{"compound": "GaAl2As3", "space_group": "Pmn21", "method": "PBEsol+D3(BJ)", "calculated band gap [eV]": 1.28}
{"compound": "Sr4CaS5", "space_group": "I4/mmm", "system": "neutral H interstitial, 30-atom cell", "method": "DSH", "remark": "doubtful", "calculated widest gap near the Fermi level [eV]": 2.417}
{"compound": "MgPtIn", "space_group": "I4mm", "system": "(100) surface, 15.6 Å film", "method": "BEEF-vdW", "remark": "doubtful: it includes the strain energy of another functional's geometry", "surface energy [J/m²]": 1.08}
{"compound": "hexagonal Nb3MnS6", "space_group": "No. 182", "method": "OFR2", "density of states within about 0.4 eV of the Fermi level [states/eV per atom]": 0.366, "spin polarisation near the Fermi level [%]": 49.72, "largest spin moment on one atom [μB]": 4.070}
{"compound": "tetragonal CoPt2", "space_group": "No. 141", "system": "(110) face, 8.0 Å thin film", "method": "DFT (PBEsol)", "surface energy [J/m²]": 2.44}
{"compound": "Rb2ZrBr6", "space_group": "I4/m", "system": "Ba substituting for Rb, 1 in 8", "method": "DFT (PBEsol)", "substitution energy [eV]": -0.83}
{"compound": "Ge2STe", "space_group": "P21/m", "system": "(010) surface, 6.0 Å film", "method": "DFT-LDA", "remark": "doubtful: it includes the strain energy of another functional's geometry", "surface energy [J/m²]": 0.44}
{"compound": "monoclinic CaMgAuIn", "space_group": "No. 12", "system": "(110) face, 8.2 Å thin film", "method": "HSE12s+SOC", "remark": "doubtful: it includes the strain energy of another functional's geometry", "surface energy [J/m²]": 0.95}
{"compound": "Cd6S2Se3Te", "space_group": "P3m1", "system": "neutral Cd vacancy (site 6 of 6), 48-atom cell, from the pure elements", "method": "DFT (PBEsol)", "remark": "doubtful", "defect formation energy [eV]": 2.86}
{"compound": "Ba2SnTiO6", "space_group": "Fm-3m", "system": "P substituting for O, 4.17% P", "method": "TASK", "net spin moment of the cell [μB]": 1, "largest spin moment on one atom [μB]": 0.366}
{"compound": "monoclinic AgCrP2S6", "space_group": "No. 13", "system": "two-dimensional crystal, 1 ML", "method": "HSE03", "remark": "not the ground state", "ionization potential [eV]": 6.62}
{"compound": "cubic MnCo2Ge", "space_group": "No. 225", "method": "PBEsol+SOC", "density of states within about 0.4 eV of the Fermi level [states/eV per atom]": 0.412, "largest spin moment on one atom [μB]": 3.012, "largest orbital moment on one atom, in size [μB]": 0.028, "expt.": "ordered moment = 3.25 μB (for Mn, XMCD)"}
{"compound": "Hf2ZrCN2", "space_group": "C2/m", "system": "H substituting for N, 1 in 10", "method": "SevenNet-l3i5 (machine-learned potential)", "substitution energy [eV]": 2.75}
{"compound": "orthorhombic Pt5Zn2Al", "space_group": "No. 55", "system": "(100) face, 8.1 Å thin film", "method": "HSE06 hybrid DFT", "density of states within about 0.2 eV of the Fermi level [states/eV per atom]": 0.304}
{"compound": "Sc4Rh2CuZn", "space_group": "R-3m", "method": "HSE06 hybrid DFT", "remark": "doubtful: it includes the strain energy of another functional's geometry", "energy of formation [eV per atom]": -0.76}
{"compound": "rhombohedral Sc2SiTe", "space_group": "No. 166", "method": "DFT (PBEsol)", "lowest optical phonon at the zone centre (negative if imaginary) [cm⁻¹]": 145.4}
{"compound": "ScBi4SbTe9", "space_group": "Cm", "system": "Ge substituting for Bi (site 3 of 4), 1 in 12", "method": "PET-MAD-S 1.6 (machine-learned potential)", "remark": "doubtful: it includes the strain energy of another functional's geometry", "substitution energy [eV]": 0.69}
{"compound": "Ti2Ag", "space_group": "I4/mmm", "system": "Ta substituting for Ag, 1 in 9", "method": "PET-OMAD-S (machine-learned potential)", "substitution energy [eV]": 1.15}
{"compound": "hexagonal HfPtGa", "space_group": "No. 190", "system": "Hf-site Ta, 1 in every 12 substituted", "method": "HSE06 hybrid DFT", "density of states within about 0.4 eV of the Fermi level [states/eV per atom]": 0.205}
{"compound": "orthorhombic Co4PdNi", "space_group": "No. 38", "method": "HISS", "calculated band gap [eV]": 0.00}
{"compound": "PdSe6I2", "system": "two-dimensional crystal", "method": "HSE12s", "electron affinity [eV]": 4.29}
{"compound": "monoclinic Sn5Se4", "space_group": "No. 14", "system": "neutral Sn-site vacancy (next to 3 Se and 3 Sn), 36-atom supercell, Sn-rich conditions", "method": "optB88-vdW", "remark": "doubtful: it includes the strain energy of another functional's geometry", "defect formation energy [eV]": 0.77}
{"compound": "orthorhombic Ca2Pd3", "space_group": "No. 64", "system": "(110) face, 7.0 Å thin film", "method": "r2SCAN meta-GGA", "mean distance to the nearest neighbour [Å]": 2.725, "distance between the film's outermost nuclei [Å]": 5.870, "shortest distance between two atoms [Å]": 2.602}
{"compound": "rhombohedral Hf2PtNiSi2", "space_group": "No. 160", "system": "Pt-site Ag, 1 in every 4 substituted", "method": "DFT (PBEsol)", "calculated widest gap near the Fermi level [eV]": 0.657, "calculated gap between filled and empty levels [eV]": 0.000}